DFT results

1. F2HfTe in #123, ε_biax = +1% in the (001) plane: PET-MAD-S 1.6 (machine-learned potential) (remark: without LO-TO splitting) highest zone-center phonon 353 cm⁻¹
2. NiAs-type CuSn in #194: PET-OMat-S (machine-learned potential) volume 19 Å³ per atom; vs experiment: volume 19.33 Å³/atom (diffraction)
3. NbO5Ta in #8, under +6.75% shear between [100] and [010]: DFT-r2SCAN mean distance to the nearest neighbour 1.873 Å, shortest distance from Ta to its first shell of neighbours 1.846 Å, longest distance from Ta to its first shell of neighbours 2.169 Å
4. α-BeCl2, ε_biax = -1% in the (100) plane: DFT (LDA) hole mass (harmonic mean over directions) 2.987 m_e
5. Ge3Ni2Pd2Si in #6: DFT-PBEsol density of states within about 0.2 eV of the Fermi level 0.352 states/eV per atom
6. Cd4HgTe5 in #44: MACE-MPA-0 (machine-learned potential) (remark: without LO-TO splitting) highest zone-center phonon 144 cm⁻¹
7. Ga4Se3S in P3m1, +2.4% shear strain between [11-20] and [0001]: rev-vdW-DF2 hole mass (harmonic mean over directions) 0.239 m_e, energy relative to the unstrained cell 0.383 meV/atom, shear stress 0.222 GPa
8. Bi3S2Sb3Se4 in #156, P = 4.5 GPa: DFT (LDA) density of states within about 0.4 eV of the Fermi level 0.161 states/eV per atom